DFT results

Hf₂GeSiO₈ (space group I4̄) / HSE06@PBE / computed lowest direct band-gap energy E_dir 6.759 eV
InAlO₃ (space group P6₃/mmc), -0.5% uniaxial strain along [0001] / PBEsol / εs 10.3
CoAl (space group C2/m), no spin / LDA (VWN) (remark: doubtful: it includes the strain energy of another functional's geometry) / E − E(FM start) -5.48 meV per Co atom
wurtzite GaP (space group P6₃mc), +1.5% biaxial strain in the (0001) plane, other dimensions held / PET-OMat-S (machine-learned potential) / strain energy 5.738 meV per atom / average in-plane normal stress (+ tensile, − compressive) 2.820 GPa
beta-Si₃N₄ (space group P6₃/m), +2.25% uniaxial strain along [0001] / PBE / frequency of the lowest Γ-point optical mode (negative values denote imaginary frequencies) 172.1 cm^-1
HfZrO₃Se (space group Pmm2) / PBEsol (remark: doubtful) / εs 25.9
TaVS2Se2 (space group P3m1) / PBE+D3(BJ) / N(E) within ~0.2 eV of EF 0.600 states/eV per atom / spin polarisation in the vicinity of the Fermi level -19.21 % / maximum site-projected spin moment 0.806 μB
Pt₃Se₂Te₄ (space group C2/m), C2/m order with 39% unlike pairs / r2SCAN+D3(BJ) / atomic volume 23.9 Å³/atom
K₂FeTe₂O₆ (space group C2/m) / PBE+U / net magnetization 0.00 μB per atom
Ag2In2SeTe3 (space group C2), +1.2% biaxial strain in the (001) plane / PET-MAD-S 1.6+D3(BJ) (machine-learned potential) / atomic volume 32.0 Å³/atom
Ag₂Ga₂SeTe₃ (space group Pmm2), at 4.5 GPa / PET-OMat-S (machine-learned potential) / atomic volume 22.6 Å³/atom
BiSbSe₃ (space group R3m) / PBE+D3(BJ) / frequency of the lowest Γ-point optical mode (negative values denote imaginary frequencies) 48.03 cm^-1
Cs₂PbS₃ (space group Cmcm) / PBEsol / me* 0.83 mₑ
Pd4Au3Ag2In3 (space group P-3m1), at 12 GPa / WC / computed Eg 0.00 eV
Li₆Hf₂O₇ (space group C2/c), +3% biaxial strain in the (001) plane / PBE / strain energy 13.79 meV per atom / average in-plane normal stress (+ tensile, − compressive) 7.046 GPa
cubic BaTiO3 (space group Pm-3m), +2.4% biaxial strain in the (001) plane, other dimensions held / SCAN / computed Eg 1.98 eV [experiment: unstrained BaTiO3 (Pm-3m): band gap 3.41 eV (thermal gap from high-temperature equilibrium conductivity (above 600 C), conductivity minimum vs PO2)]
HfNbCN (space group R3m) / PBEsol / N(E) within ~0.2 eV of EF 0.335 states/eV per atom / average vF 6.587 10⁵ m/s
HfZr₂CN₂ (space group I4mm) / PBE / N(E) within ~0.2 eV of EF 0.264 states/eV per atom / direction-averaged Drude plasma frequency 6.293 eV / ωp (basal plane) 7.011 eV / c-axis unscreened plasma energy 4.528 eV / bulk resistivity × MFP, directional mean 10.72 10⁻¹⁶ Ω m² / ρλ perpendicular to the c-axis 8.797 10⁻¹⁶ Ω m²
YInF₆ (space group P4/mmm) / r2SCAN / computed lowest direct band-gap energy E_dir 5.843 eV
Y3Sc2InN6 (space group P2/m), +0.75% uniaxial strain along [100] / PBE / hole conductivity effective mass (directional harmonic mean) 0.479 mₑ / strain energy 0.595 meV per atom / uniaxial stress (tension positive) 1.941 GPa
Zr5CN4 (space group R-3m), -0.8% biaxial strain in the (10-10) plane / PET-OMat-S (machine-learned potential) / strain energy 2.166 meV per atom / average in-plane normal stress (+ tensile, − compressive) -3.554 GPa
CaAl2 (space group I4/mmm) / AM05 (remark: without LO-TO splitting) / highest Γ-point phonon frequency 274 cm^-1
ZrAl (space group P4/mmm) / r2SCAN / atomic volume 19.2 Å³/atom
GaVC₂ (space group Cm), +4.5% biaxial strain in the (001) plane / PBEsol / strain energy 37.95 meV per atom / average in-plane normal stress (+ tensile, − compressive) 11.12 GPa
beta-quartz SiO₂ / Tersoff (force field) / atomic volume 14.3 Å³/atom [experiment: volume 13.23 Å³/atom (diffraction)]
wurtzite CdTe (space group P63mc), started as wurtzite / bond-order (force field) / elastic stiffness c44 14.11 GPa / Poisson's ratio (Voigt–Reuss–Hill average) 0.313 / speed of sound (longitudinal, polycrystalline) 3.151 km s⁻¹ / transverse elastic wave velocity in the polycrystal 1.644 km s⁻¹ / Debye temperature from elastic wave velocities 168.8 K [experiment: CdTe (sphalerite, F-43m): Debye temperature 158 K (best fit to thermal property data); CdTe (zincblende, F-43m): Poisson's ratio 0.41, longitudinal speed of sound 3.4 km/s (300 K), transverse speed of sound 1.7 km/s (300 K)]
SnS2, sheet, +0.75% biaxial strain in its plane / PET-OMat-S+D3(BJ) (machine-learned potential) (remark: without LO-TO splitting) / highest Γ-point phonon frequency 352 cm^-1
MgZnSi2As4 (space group I-4), -1.2% uniaxial strain along [110] / PBEsol / computed Eg 1.09 eV
Ru3Ge (space group Pm-3m) / LDA / frequency of the lowest Γ-point optical mode (negative values denote imaginary frequencies) -98.05 cm^-1
In3Ga2AsSb4 (space group R3m), -2.4% biaxial strain in the (0001) plane / MACE-MPA-0 (machine-learned potential) / strain energy 11.10 meV per atom / average in-plane normal stress (+ tensile, − compressive) -2.306 GPa
CdMgSSe (space group Pmm2) / GW (G0W0@PBE) / computed lowest direct band-gap energy E_dir 2.615 eV
Na2Hg (space group I4/mcm) / MACE-MPA-0 (machine-learned potential) / atomic volume 30.8 Å³/atom